crystal	space group	system	theory	remark	result	measured
TaNb$_2$Pd$_6$Al$_3$	Cmmm	-	PBEsol	-	calculated band gap 0.00 eV	-
TaVO$_5$	P-1	-	BEEF-vdW	-	E$_f$ -2.53 eV atom⁻¹	-
CaPtBr$_6$	R-3	-	HSE06	-	E$_f$ -1.04 eV atom⁻¹	-
VCuAs	P4/nmm	-	PBEsol	-	mean atomic volume 13.9 Å³ per atom	-
Cs$_2$PdH$_4$	P4$_2$/mnm	+2.4% [001] uniaxial strain	optPBE-vdW	-	calculated band gap 2.78 eV	-
Sc3CoAl3Sn2	P-62m	on the lattice of Sc3CoAl3Ge2	r2SCAN	-	average nearest-neighbor distance ⟨d$_{NN}$⟩ 2.546 Å; mean distance d$_{avg}$ of the 9 nearest atoms from the Sn site 2.787 Å	-
Hg$_3$CdS$_2$Se$_2$	Cmm2	-	rSCAN	doubtful: it includes the strain energy of another functional's geometry	E$_f$ -0.36 eV atom⁻¹	-
Cu$_2$InGaTe$_4$	I-4	+1.5% (110) biaxial strain	PBEsol	doubtful: the gap is so narrow that the bands may be crossed or inverted	calculated E$_g$ (direct) 0.044 eV	Cu2InGaTe4 (alloy, I-42d): band gap = 1.27 eV (film, optical absorption)
HfS2	Fd-3m	-	M06-HF	-	calculated band gap 5.84 eV	HfS2 (phase not stated): band gap = 1.96 eV (single crystal, 298 K, indirect, E perpendicular to c, optical transmission)
Ga2TeSSe	Cc	-	PBEsol	doubtful: the cell and its end members may not have kept one structure	Ga$_2$S$_2$Se–Ga$_2$Te$_2$Se mixing energy (I41md endmembers as reference) -6.292 meV/atom	-
InGa$_2$PSb$_2$	I-4m2	-	PBEsol	-	mean atomic volume 27.3 Å³ per atom	-
PdZnF$_4$	I-4	-	CAM-B3LYP	doubtful: it relaxed to a cell whose proportions differ from the given one's by over 8%	calculated band gap 6.97 eV	-
TiSi2-type RuAl$_2$	-	+0.75% [010] uniaxial strain	LDA	-	frequency of the lowest Γ-point optical mode (negative values denote imaginary frequencies) 135.5 cm-1	-
NbFeNiSi$_2$	I-4m2	-	HSE06	-	average DOS within approximately ±0.2 eV of the Fermi level 0.380 states/eV per atom; shear modulus (VRH average) 116.5 GPa; polycrystalline Young's modulus (Hill) 297.6 GPa; c$_{11}$ 358.1 GPa; c$_{12}$ 157.6 GPa; c$_{13}$ 147.2 GPa	-
CsYSe$_2$	P-3m1	-	WC	-	directionally averaged hole effective mass (harmonic mean) 0.440 m0	-
Al$_5$PAs$_2$Sb$_2$	Imm2	-	HSE12s	-	calculated band gap 1.57 eV	-